* NbVO4 (Pbcn, No. 60): r²SCAN (remark: the magnetic order is undecided) maximum local magnetic moment 1.41 Bohr magnetons, saturation magnetization 0.00 T, energetic preference for ferromagnetism over the lowest-lying alternative ordering -1 meV per magnetic atom
* Fe7Co4Ga (P-1, No. 2): r²SCAN maximum local magnetic moment 2.94 Bohr magnetons, saturation magnetization 2.20 T, spin polarization ratio at the Fermi energy (absolute value) 32 %, energetic preference for ferromagnetism over the lowest-lying alternative ordering 120 meV per magnetic atom
* CrF3 (R-3c, No. 167): r2SCAN+U maximum local magnetic moment 2.40 Bohr magnetons, saturation magnetization 0.00 T, energetic preference for ferromagnetism over the lowest-lying alternative ordering -7 meV per magnetic atom; vs lab value: ordered moment 3 μB (rhombohedral VF3 type, for Cr, neutron diffraction)
* Zr4Co2In4Ga (P2/m, No. 10): r²SCAN maximum local magnetic moment 1.07 Bohr magnetons, saturation magnetization 0.00 T, spin polarization ratio at the Fermi energy (absolute value) 0.00 %, energetic preference for ferromagnetism over the lowest-lying alternative ordering -35 meV per magnetic atom
* Cr2F5 (C2/c, No. 15): r2SCAN+U maximum local magnetic moment 3.06 Bohr magnetons, saturation magnetization 0.00 T, energetic preference for ferromagnetism over the lowest-lying alternative ordering -9 meV per magnetic atom; vs lab value: ordered moment 2.66 μB (for Cr, 2 K, neutron powder diffraction)
* Sr4Fe6O13 (Iba2, No. 45): HSE06 maximum local magnetic moment 3.84 Bohr magnetons, saturation magnetization 0.00 T, energetic preference for ferromagnetism over the lowest-lying alternative ordering -203 meV per magnetic atom
* Ca2IrO5 (Pnma, No. 62): r2SCAN+rVV10 maximum local magnetic moment 1.02 Bohr magnetons, saturation magnetization 0.00 T, energetic preference for ferromagnetism over the lowest-lying alternative ordering -65 meV per magnetic atom
* VMnGa5 (P4/mbm, No. 127): r²SCAN maximum local magnetic moment 3.46 Bohr magnetons, saturation magnetization 0.00 T, spin polarization ratio at the Fermi energy (absolute value) 0.00 %
* VTeS (C2/m, No. 12): r2SCAN+rVV10 (remark: the magnetic order is undecided) maximum local magnetic moment 1.33 Bohr magnetons, saturation magnetization 0.00 T, spin polarization ratio at the Fermi energy (absolute value) 0.00 %, energetic preference for ferromagnetism over the lowest-lying alternative ordering -1 meV per magnetic atom
* monoclinic Cr5Te8 (C2/m): r²SCAN maximum local magnetic moment 3.30 Bohr magnetons, saturation magnetization 0.50 T, spin polarization ratio at the Fermi energy (absolute value) 49 %, energetic preference for ferromagnetism over the lowest-lying alternative ordering 20 meV per magnetic atom; vs lab value: CrTe1.6 (alloy, C2/m): saturation moment per atom 0.9231 μB (saturation magnetization)
* Mn2Co3Al (Cmmm, No. 65): r²SCAN maximum local magnetic moment 2.95 Bohr magnetons, saturation magnetization 1.38 T, spin polarization ratio at the Fermi energy (absolute value) 66 %, energetic preference for ferromagnetism over the lowest-lying alternative ordering 50 meV per magnetic atom
* FeCo4Ga (C2/m, No. 12): r²SCAN maximum local magnetic moment 3.01 Bohr magnetons, saturation magnetization 1.67 T, spin polarization ratio at the Fermi energy (absolute value) 57 %, energetic preference for ferromagnetism over the lowest-lying alternative ordering 51.9 meV per magnetic atom
* Mg8V5O16 (C2/m, No. 12): r²SCAN maximum local magnetic moment 1.39 Bohr magnetons, saturation magnetization 0.00 T, energetic preference for ferromagnetism over the lowest-lying alternative ordering -45 meV per magnetic atom
* Ca3Mn3N5 (P-1, No. 2): r²SCAN maximum local magnetic moment 3.27 Bohr magnetons, saturation magnetization 0.00 T
* NiAs-type FeSb (P63/mmc): r²SCAN maximum local magnetic moment 2.51 Bohr magnetons, saturation magnetization 0.00 T, spin polarization ratio at the Fermi energy (absolute value) 0.00 %, energetic preference for ferromagnetism over the lowest-lying alternative ordering -65.4 meV per magnetic atom
* LiTiVO4 (Imma, No. 74): r2SCAN+U maximum local magnetic moment 1.49 Bohr magnetons, saturation magnetization 0.00 T, energetic preference for ferromagnetism over the lowest-lying alternative ordering -8 meV per magnetic atom